Simulation summary

1. BiGeTeSeI [R3m, rhombohedral]: r2SCAN+D4 calculated minimum vertical gap between the valence and conduction bands 1.26 eV
2. YScGa3 [Cmcm, orthorhombic]: DFT-r2SCAN K0 82 GPa
3. CuGaAl2Si2O10 [Pca2_1, orthorhombic]: DFT-HSE06 calculated electronic band gap 2.53 eV
4. La3Mg3HfNbO12 [Ia-3, cubic]: DFT-r2SCAN mass per unit volume 5.84 g cm⁻³, ΔE vs. competing phases 21 meV/atom, cohesive energy 6.62 eV/atom
5. Al4RhF15 [R-3, rhombohedral]: DFT-r2SCAN heat of formation -3.44 eV/atom
6. ZnBeTe2 [Pna21]: DFT-r2SCAN average volume per atom 25.5 A^3/atom
7. Li2BeO2 [P21/c]: an optimally tuned hybrid calculated electronic band gap 9.38 eV
8. CaSiAs2 [I-42d]: HSEsol calculated electronic band gap 1.47 eV
9. Hf3N4 [P2_1/m, monoclinic]: DFT-r2SCAN mass per unit volume 10.34 g cm⁻³, ΔE vs. competing phases 70 meV/atom, cohesive energy 7.27 eV/atom [measured: Hf3N4 (cubic (c-Hf3N4), I-43d): density = 13.06 g/cm³]
10. PtTe [R-3m]: r2SCAN+rVV10 heat of formation -0.21 eV/atom
11. KSn2Ge3 [Cmcm, orthorhombic]: DFT-r2SCAN heat of formation -0.10 eV/atom
12. ScPo2 (0001) [P-3m1, trigonal]: vdW-DF-cx E_surf 0.22 J/m^2
13. KW3Te3 [R-3], (10-11) surface: DFT-r2SCAN r²SCAN adsorption energy E_ads of molecularly adsorbed H2 -0.39 eV
14. CuMoO4-III [P-1]: r2SCAN+U heat of formation -1.56 eV/atom [measured: formation enthalpy = -225 kcal/mol, or -1.63 eV/atom (298 K)]
15. Ba2ZnWO6 [P-3m1, trigonal]: a hybrid's calculation of manganese's light (HSE06 ΔSCF on r2SCAN+U's structure, scaled to measurement) emission energy Eem of Mn²⁺ 1.51 eV
16. NaAg2Mg2Ga3S8 (120) [P2, monoclinic]: DFT-r2SCAN E_surf 0.51 J/m^2